We ran r2SCAN on barium tungsten oxide (Ba3W2O9) in R-3c and found that its calculated direct gap Eg,dir with spin-orbit coupling included is 3.92 eV.

We ran r2SCAN+rVV10 on aluminum tantalum telluride (AlTa3Te6) in Pnma and found that its relaxation strain of the exfoliated layer is 0.0 %, its basal spacing of the crystal is 7.05 Å and its nearest atom-pair distance across the interlayer gap is 3.95 Å.

We ran r2SCAN+rVV10 on the (010) surface of Mg2CdZn2Se5 in Imm2 (ending in CdSe over ZnSe, from the bulk band edges) and found that its ionisation energy is 6.04 eV.

When a substitutional Ni impurity at the Ti site in tetragonal TiSrO3 is calculated with HSE06 (remark: further charges may be stable; By its imaginary polar vibration the perfect crystal would distort at 0 K, and these numbers are for the undistorted form), the E(0/2-) - E_VBM is 0.88 eV and the E_CBM - E(0/2-) is 2.50 eV.

When interstitial Be in cadmium beryllium sulfide (Cd3BeS4) in P-43m (in the growth regime where the defect forms most readily) is calculated with r2SCAN with HSE06 band edges (remark: further charges may be stable), the formation energy E_f of the defect with charge +2 for a Fermi level at the top of the valence band is -1.99 eV.

We ran r2SCAN+rVV10 with HSE06 band edges on Rh on W's site in 2H-WSe2 in P63/mmc (in the growth that favours it most) and found that its formation energy E_f of the defect with charge +3 for a Fermi level at the top of the valence band is 2.40 eV, its formation energy E_f of the defect with charge +2 for a Fermi level at the top of the valence band is 2.07 eV, its formation energy E_f of the defect with charge +1 for a Fermi level at the top of the valence band is 2.01 eV, its formation energy E_f of the defect with charge 0 for a Fermi level at the top of the valence band is 2.58 eV, its formation energy E_f of the defect with charge -1 for a Fermi level at the top of the valence band is 3.34 eV and its formation energy E_f of the defect with charge -2 for a Fermi level at the top of the valence band is 4.73 eV.

When a (1 0 0)-oriented surface of aluminum molybdenum oxide (Al2Mo3O12) in Pbcn (outermost layer O, subsurface O and MoO) is calculated with r2SCAN, the outward displacement of the outermost O atoms relative to the slab centre is -0.07 Å.

When FeP3O11(0 1 0) surface in C2/c (outermost layer O (out of PO3), subsurface 2 O, 2 O (out of PO3), 2 P, half a plane of O, 2 O, PO (out of PO3), 2 O, 2 Fe, 2 O, 2 O, PO2 (out of PO3) and 2 P, from the bulk band edges) is calculated with HSE06, the electron affinity is 7.02 eV.

We ran r2SCAN with HSE06 band edges on a substitutional Mg impurity at the Al site in aluminum vanadium oxide (AlVO4) in P-1 (2i position, fractional coordinates 0.46, 0.38, 0.71) (remark: further charges may be stable) and found that its luminescence band width at 300 K for capture of an electron by the defect with charge 0 is 0.63 eV.

When GaAgSeS in I212121 is calculated with r2SCAN, the calculated Eg (direct) is 1.25 eV. In experiments on GaAgSeS (alloy, I-42d), the band gap is 2.33 eV (nanostructure, UV-vis absorption edge extrapolation).

We ran r2SCAN on Ni diffusing interstitially in zinc-blende CdTe (charge state +1, unpaired electrons: 1) (remark: The search reached its limit of time before it had tried every likely hop, so a lower path is likelier than usual) and found that its E_mig for 3D diffusion is 0.33 eV.

When a (1 1 0)-oriented surface of lanthanum yttrium oxide (La11Y5O24) in C2 (outermost layer LaO2, subsurface La3O4, from the bulk band edges) is calculated with HSE06, the electron affinity is 0.19 eV.